Computed values

TiSTe (P6̄m2), at the lattice parameters of MoSTe; HSE06+D3(BJ); density of electronic states g(E) within roughly 0.2 eV on either side of the Fermi level 0.517 states/eV per atom
low cristobalite (silicon(IV) oxide), -1% isotropic strain within the (110) plane; non-SCC DFTB (tight binding); volume per atom 13 Å³ per atom; vs experiment: unstrained SiO2 (P41212): volume 14.35 Å³/atom (diffraction)
AuHS (Aem2); HSE06+D3(BJ); calculated energy band gap 2.6 eV
Ga₂Al₂TeS₃Se₂ (P1); DFT-PBEsol; formation enthalpy -0.7 eV per atom
ZnPtO3 (R3c); MACE-MPA-0 (machine-learned potential); polycrystalline shear modulus in the Voigt-Reuss-Hill approximation 62.19 GPa; Hill-averaged Young's modulus 168.1 GPa; elastic stiffness c11 297.0 GPa; elastic stiffness c12 167.1 GPa; elastic stiffness c13 148.8 GPa; elastic stiffness c33 211.5 GPa
Sr₂Au₃Ge (R3̄m), +0.75% isotropic strain within the (0001) plane; HISS; density of electronic states g(E) within roughly 0.2 eV on either side of the Fermi level 0.403 states/eV per atom; total energy per atom referenced to zero strain 0.642 meV/atom; ⟨σ_∥⟩ (tension positive) 0.645 GPa
SrCa₅O₆ (C2/m); DFT-HSE06; calculated energy band gap 5.2 eV
LaTiIr₂Ga (I4̄m2); DFT-PBEsol; bulk modulus B_0 147 GPa
CuIn (P63/mmc), +1.5% uniaxial strain along [1-100]; DFT-HSE06 (remark: doubtful: the k-mesh, or the interpolation on it, may be too coarse; without LO-TO splitting); maximum zone-center phonon frequency (no LO-TO splitting) 224 cm-1
Ge₉C (R3m); DFT-HSE06; density of electronic states g(E) within roughly 0.2 eV on either side of the Fermi level 0.052 states/eV per atom
δ-hafnium(III) nitride, applied [110]–[001] shear of +1.8%; DFT-PBEsol (remark: without LO-TO splitting); maximum zone-center phonon frequency (no LO-TO splitting) 504 cm-1
SnSi₄C₅ (Imm2); HISS; calculated energy band gap 2.1 eV
CaScCu₂Pb₂ (P3̄m1), +1% isotropic strain within the (0001) plane; DFT-r2SCAN; lattice strain Δd/d_0 of the (0001) planes -1.721 %
infinite-layer LaNiO₂; DFT-r2SCAN; total magnetic moment per atom 0.2 μB/atom
FeNiP (P4/nmm); LAK (remark: doubtful); total magnetic moment per atom 0.4 μB/atom
CsCl-type cobalt monosilicide (Pm3̄m), -2.25% (001) biaxial strain, out-of-plane dimension fixed; DFT-PBEsol; total magnetic moment per atom 0.2 μB/atom
MgGaAlSe₂STe (P1); PET-OMAD-S+D3(BJ) (machine-learned potential); polycrystalline shear modulus in the Voigt-Reuss-Hill approximation 19.48 GPa; Hill-averaged Young's modulus 50.26 GPa; ω_max(Γ) of the simulation cell 410.3 cm-1; E_mix (ref. MgGaAlSe₃Te and MgGaAlS₃Te, both P1) 1.150 meV/atom; isotropic Poisson ratio (VRH) 0.290; aggregate compressional wave velocity V_P 3.937 km s⁻¹
aluminum orthoniobate (P2/c); r²SCAN+D3(BJ)-ATM (remark: doubtful); harmonic average of the effective mass of holes over crystal directions 1.994 m_e
Mg₂Nb₂O₇ (C2/m); HISS+SOC; calculated energy band gap 6.0 eV
Mo₅WH₆ (P6̄2m); DFT-r2SCAN; formation enthalpy 0.0 eV per atom
scandium digermanide (Cmcm), +3.6% strain along the [001] axis, no transverse cell relaxation; MS1; density of electronic states g(E) within roughly 0.2 eV on either side of the Fermi level 0.380 states/eV per atom
TiCuB (Cmcm), -2.25% (001) biaxial strain, out-of-plane dimension fixed; DFT-r2SCAN; average nearest-neighbor distance ⟨d_NN⟩ 2.084 Å; smallest first-neighbour distance of boron 1.748 Å; first-shell B bond distance (max.) 1.748 Å
KBaBi (F-43m), on the lattice of KBaSb; N12-SX; calculated energy band gap 1.3 eV
Hf₃CP₂ (Immm); DFT-HSE06; density of electronic states g(E) within roughly 0.2 eV on either side of the Fermi level 0.281 states/eV per atom
LaCu₂BiO₂Se₂ (P4mm); AM05; volume per atom 17 Å³ per atom
carbon dioxide (R3̄m), at 6 gigapascals; rVV10 (remark: without LO-TO splitting); maximum zone-center phonon frequency (no LO-TO splitting) 2259 cm-1; vs experiment: CO2 (alpha-CO2 (cubic), Pa-3): highest zone-centre phonon 2344 cm⁻¹ (film, 65 K, infrared transmission spectroscopy)
SnSiO4 (C2221); DFT-HSE06; volume per atom 17 Å³ per atom
HfRh₂Ga (I4/mmm); LAK; volume per atom 16 Å³ per atom
RbScSe₂ (P3̄m1), at the lattice parameters of KScSe₂; GW (G₀W₀@HSE06); calculated minimum direct band gap 3.561 eV
RbLiZnS₂ (C2/c); DFT-r2SCAN; average high-frequency dielectric constant 4.011; long-wavelength refractive index n_∞ averaged over polarisation directions 2.003
skippenite (Bi2Se2Te) (R-3m), -0.75% biaxial strain in the (0001) plane; r²SCAN+D3(BJ); total energy per atom referenced to zero strain 0.880 meV/atom; ⟨σ_∥⟩ (tension positive) -0.615 GPa
CdZn2O3 (P3m1); AM05+U; volume per atom 12 Å³ per atom